First-principles data

Al4AgZnAu4Sr2 [C2/m, monoclinic], at a pressure of 2 GPa by DFT-r2SCAN → cell parameter a 16.61 Å, lattice parameter b 4.376 Å, lattice parameter c 7.576 Å, density 8.425 g/cm³, mean nearest-neighbour (NN) spacing 2.708 Å, min. Al–1NN distance 2.521 Å
MgBeAsH [P3m1] by DFT-PBEsol → cell parameter a 3.687 Å, lattice parameter c 4.324 Å, density 3.564 g/cm³, mean nearest-neighbour (NN) spacing 1.825 Å, mean separation ⟨d⟩ between magnesium and its 3 closest neighbors 2.159 Å
BaCa4Te5 [C2/m], -3% biaxial strain in the (001) plane by DFT-PBEsol → cell parameter a 14.62 Å, lattice parameter b 4.404 Å, lattice parameter c 11.38 Å, density 4.870 g/cm³, mean nearest-neighbour (NN) spacing 3.118 Å, min. Ba–1NN distance 3.314 Å
antiferroelectric NaCN [Pmmn] by DFT-r2SCAN → cell parameter a 3.604 Å, lattice parameter b 5.397 Å, lattice parameter c 4.851 Å, density 1.725 g/cm³, mean nearest-neighbour (NN) spacing 1.604 Å, mean separation ⟨d⟩ between sodium and its 8 closest neighbors 2.673 Å [experiment: a = 3.621, b = 5.446, c = 4.823 Å (5 K, neutron powder diffraction, on the paper's own axes); NaCN (Fm-3m): density = 1.6 g/cm³ (298 K)]
ZnAgPt2 [P4/mmm, tetragonal], at a pressure of 6 GPa by DFT-r2SCAN (remark: doubtful: two programs disagree under PBEsol) → cell parameter a 2.811 Å, lattice parameter c 7.442 Å
Sn2O3 [P21/c], -0.75% biaxial strain in the (001) plane by DFT-r2SCAN → cell parameter a 7.345 Å, lattice parameter b 5.362 Å, lattice parameter c 7.716 Å, density 6.825 g/cm³, mean nearest-neighbour (NN) spacing 2.072 Å, min. Sn–1NN distance 2.036 Å
Ga3CuAs2Se2 [P-4m2, tetragonal] by DFT-HSE06 → cell parameter a 3.990 Å, lattice parameter c 11.34 Å, density 5.339 g/cm³, mean nearest-neighbour (NN) spacing 2.442 Å, min. Ga–1NN distance 2.446 Å, distance from Ga to its farthest first-shell neighbor 2.459 Å
Al3NiIr2Ti3 [P-62m, hexagonal], biaxial ε∥ = +4.5%, (0001) plane by DFT-r2SCAN → cell parameter a 7.431 Å, lattice parameter c 2.916 Å, density 7.949 g/cm³, mean nearest-neighbour (NN) spacing 2.602 Å, min. Al–1NN distance 2.463 Å, distance from Al to its farthest first-shell neighbor 2.463 Å
Zn3S2Te [I-4m2, tetragonal], biaxial ε∥ = +3.6%, (001) plane by DFT-HSE06 → cell parameter a 4.163 Å, lattice parameter c 16.14 Å, density 4.604 g/cm³, mean nearest-neighbour (NN) spacing 2.447 Å, min. Te–1NN distance 2.621 Å, distance from Te to its farthest first-shell neighbor 2.621 Å
Na2LiTlI4 [Cmmm], -1% biaxial strain in the (010) plane by DFT-r2SCAN → cell parameter a 9.249 Å, lattice parameter b 13.13 Å, lattice parameter c 4.497 Å, density 4.653 g/cm³, mean nearest-neighbour (NN) spacing 3.150 Å, min. Tl–1NN distance 3.432 Å
InAu4Pd [P-1, triclinic] by DFT-r2SCAN → cell parameter a 4.151 Å, lattice parameter b 5.140 Å, lattice parameter c 5.762 Å, density 15.92 g/cm³, mean nearest-neighbour (NN) spacing 2.849 Å, mean separation ⟨d⟩ between indium and its 12 closest neighbors 2.922 Å
LaY4Ag [P4/mmm] by DFT-PBEsol → cell parameter a 3.576 Å, lattice parameter c 13.62 Å, density 5.742 g/cm³, mean nearest-neighbour (NN) spacing 3.331 Å
Ga2Na2OSe3 [C2, monoclinic], +1% axial strain in the [010] direction by DFT-r2SCAN → cell parameter a 10.36 Å, lattice parameter b 6.449 Å, lattice parameter c 6.161 Å, density 4.074 g/cm³, mean nearest-neighbour (NN) spacing 2.202 Å, min. Se–1NN distance 2.396 Å
BiCsN [C2/m, monoclinic] by DFT-r2SCAN → cell parameter a 9.455 Å, lattice parameter b 5.446 Å, lattice parameter c 9.239 Å, density 5.192 g/cm³, mean nearest-neighbour (NN) spacing 2.527 Å, mean separation ⟨d⟩ between bismuth and its 3 closest neighbors 3.168 Å
CsCl3 [R-3m, rhombohedral] by DFT-r2SCAN → cell parameter a 6.221 Å, lattice parameter c 11.57 Å, density 3.073 g/cm³, mean nearest-neighbour (NN) spacing 2.598 Å, average Cl nearest-neighbor distance 2.303 Å
SnAuLa [P63mc, hexagonal], biaxial ε∥ = +1%, (0001) plane by DFT-r2SCAN → cell parameter a 4.808 Å, lattice parameter c 7.944 Å, density 9.492 g/cm³, mean nearest-neighbour (NN) spacing 2.960 Å, min. Sn–1NN distance 2.848 Å, distance from Sn to its farthest first-shell neighbor 2.848 Å [experiment: unstrained SnAuLa (LiGaGe-type hexagonal, P63mc): a = 4.738, c = 7.863 Å (single crystal, 296 K, single-crystal XRD)]
Cd3MgBa2Ge4 [C222, orthorhombic], biaxial ε∥ = -1%, (001) plane by DFT-r2SCAN → cell parameter a 6.571 Å, lattice parameter b 11.19 Å, lattice parameter c 6.700 Å, density 6.247 g/cm³, mean nearest-neighbour (NN) spacing 2.837 Å, min. Mg–1NN distance 2.754 Å
Bi2Sr2O7 [Imma, orthorhombic] by DFT-HSE06 → cell parameter a 7.774 Å, lattice parameter b 10.78 Å, lattice parameter c 7.871 Å, density 7.101 g/cm³, mean nearest-neighbour (NN) spacing 2.140 Å, min. O–1NN distance 2.035 Å
In5N2P2As [R3m, rhombohedral], biaxial ε∥ = +0.8%, (0001) plane by DFT-r2SCAN → cell parameter a 3.964 Å, lattice parameter c 48.83 Å, density 5.539 g/cm³, mean nearest-neighbour (NN) spacing 2.345 Å, min. P–1NN distance 2.490 Å, distance from P to its farthest first-shell neighbor 2.547 Å
Ag2RhTi [I4/mmm, tetragonal], at a pressure of 3 GPa by DFT-r2SCAN → cell parameter a 3.729 Å, lattice parameter c 8.838 Å, density 9.903 g/cm³, mean nearest-neighbour (NN) spacing 2.637 Å, min. Ag–1NN distance 2.637 Å, distance from Ag to its farthest first-shell neighbor 2.891 Å
In2Au [Fm-3m, cubic] by DFT-r2SCAN → cell parameter a 6.566 Å, density 10.01 g/cm³, mean nearest-neighbour (NN) spacing 2.843 Å [experiment: a = 6.51 Å (CaF2 type), density = 10.3 g/cm³]
SnTlI3 [R-3, rhombohedral] by DFT-PBEsol → cell parameter a 8.098 Å, lattice parameter c 23.01 Å, density 5.365 g/cm³, mean nearest-neighbour (NN) spacing 3.182 Å
2H-SnS2, at a pressure of 3 GPa by r²SCAN+D3(BJ) → cell parameter a 3.622 Å, lattice parameter c 5.609 Å, density 4.763 g/cm³, mean nearest-neighbour (NN) spacing 2.551 Å, min. Sn–1NN distance 2.551 Å, distance from Sn to its farthest first-shell neighbor 2.551 Å [experiment: SnS2 (P-3m1): a = 3.649, c = 5.902 Å (single crystal, grown by chlorine vapor transport, 730-680 C, X-ray diffraction); SnS2 (P-3m1) at ambient pressure: density = 4.5 g/cm³ (288 to 298 K)]
SrHSCl [P63mc, hexagonal] by DFT-r2SCAN → cell parameter a 4.565 Å, lattice parameter c 11.93 Å, density 2.409 g/cm³, mean nearest-neighbour (NN) spacing 2.155 Å
Ni2MgSb [Fm-3m, cubic] by DFT-r2SCAN → cell parameter a 6.111 Å, density 7.669 g/cm³, mean nearest-neighbour (NN) spacing 2.646 Å, min. Ni–1NN distance 2.646 Å, distance from Ni to its farthest first-shell neighbor 2.646 Å [experiment: a = 6.05 Å (L2_1)]
InSc2Mg [P4/mmm, tetragonal] by DFT-r2SCAN → cell parameter a 4.576 Å, lattice parameter c 4.286 Å, density 4.239 g/cm³, mean nearest-neighbour (NN) spacing 3.135 Å
AgRb2Sb [Cmcm, orthorhombic] by DFT-r2SCAN → cell parameter a 11.01 Å, lattice parameter b 8.454 Å, lattice parameter c 6.544 Å, density 4.369 g/cm³, mean nearest-neighbour (NN) spacing 3.214 Å, mean separation ⟨d⟩ between rubidium and its 15 closest neighbors 4.049 Å
AlSiTe3 [C2/m, monoclinic], biaxial ε∥ = +1.5%, (001) plane by r²SCAN+rVV10 → cell parameter a 6.958 Å, lattice parameter b 12.06 Å, lattice parameter c 7.499 Å, density 4.856 g/cm³, mean nearest-neighbour (NN) spacing 2.544 Å, min. Al–1NN distance 2.851 Å
Ga4AlN4As [I-4m2] by DFT-r2SCAN → cell parameter a 3.336 Å, lattice parameter c 23.36 Å, density 5.581 g/cm³, mean nearest-neighbour (NN) spacing 2.004 Å, min. Ga–1NN distance 1.984 Å, distance from Ga to its farthest first-shell neighbor 1.987 Å
MoTlOCl4 [C2] by r²SCAN+rVV10 → cell parameter a 11.80 Å, lattice parameter b 4.043 Å, lattice parameter c 7.333 Å, density 4.617 g/cm³, mean nearest-neighbour (NN) spacing 2.287 Å, conventional unit cell angle β 109.6 deg
Ti3O [R-3c] by DFT-r2SCAN → cell parameter a 5.132 Å, lattice parameter c 14.30 Å, density 4.877 g/cm³, mean nearest-neighbour (NN) spacing 2.065 Å
Ag2CdSiS2Se2 [Fmm2] by DFT-HSE06 → cell parameter a 7.959 Å, lattice parameter b 8.171 Å, lattice parameter c 11.89 Å, density 4.967 g/cm³, mean nearest-neighbour (NN) spacing 2.339 Å